Simulation summary

[DFT (PBE)] Cd4SeTe3 (space group I-42m) (remark: doubtful: it includes the strain energy of another functional's geometry): formation enthalpy = -0.49 eV atom⁻¹
[DFT (PBEsol)] IrNi3Ge2Si2 (space group Pm), +4.5% biaxial strain in the (100) plane: density of states within about 0.2 eV of the Fermi energy = 0.385 states/eV per atom, strain energy per atom = 35.12 meV/atom, mean in-plane normal stress in the tension-positive convention = 8.570 GPa
[DFT (PBEsol)] Ge2SSe, sheet, -2% biaxial strain in its plane: calculated E_gap = 0.71 eV
[MACE-MPA-0 (machine-learned potential)] La2ScLuO6 (space group P4/mmm): wavenumber of the lowest-lying optical phonon at the Brillouin zone centre (negative if imaginary) = -186.9 cm-1
[MACE-MPA-0 (machine-learned potential)] orthorhombic Ti2LuNaO6 (space group Amm2): wavenumber of the lowest-lying optical phonon at the Brillouin zone centre (negative if imaginary) = 28.87 cm-1
[hybrid DFT (HSE06)] orthorhombic Ti2CaO5 (space group Pmmn): calculated min. direct gap = 4.700 eV
[DFT-LDA] monoclinic SbPO5 (space group C2/c), +1.2% shear deformation between [010] and [100]: direction-averaged hole mass mh (harmonic mean) = 2.614 m_e, strain energy per atom = 0.258 meV/atom, tangential stress = 0.562 GPa
[revTPSS] tetragonal Pd2SrAs2 (space group I4/mmm) (remark: doubtful: the k-mesh, or the interpolation on it, may be too coarse): density of states within about 0.2 eV of the Fermi energy = 0.388 states/eV per atom
[PW91] cubic SnNbPb2O6 (space group Fm-3m) (remark: doubtful: it includes the strain energy of another functional's geometry): formation enthalpy = -1.67 eV atom⁻¹
[LAK] cubic TiInF4 (space group P-43m): largest on-site spin moment = 0.900 Bohr magnetons
[DFT (PBEsol)] monoclinic InScO3 (space group Cm) (remark: doubtful: two programs disagree under PBEsol): direction-averaged hole mass mh (harmonic mean) = 2.651 m_e
[DFT (PBEsol)] corundum V2O3 (space group R-3c), +3% shear strain between [11-20] and [1-100]: ⟨dNN⟩ = 1.944 Å, shortest center-to-vertex distance in the V coordination polyhedron = 1.942 Å, maximum distance from V to its first-shell neighbors = 2.020 Å
[DFT (PBEsol)] θ-Al2O3, (001) plane strained biaxially by +1% (remark: without LO-TO splitting): highest optical phonon frequency at Γ = 815 cm-1; vs lab value: unstrained Al2O3 (corundum, R-3c): highest zone-centre phonon 751 cm⁻¹ (ceramic, Raman backscattering)
[DFT (PBE)] hexagonal RuNb2C (space group P6_3/mmc): formation enthalpy = -0.39 eV atom⁻¹
[DFT (r2SCAN)] NbS2Cl2, freestanding sheet, in the unit cell of NbS2Br2: electron affinity = 4.12 eV
[PBE+D3] 3C-SiC (space group F-43m), -3% biaxial strain in the (001) plane, other dimensions held: strain energy per atom = 32.88 meV/atom, mean in-plane normal stress in the tension-positive convention = -17.66 GPa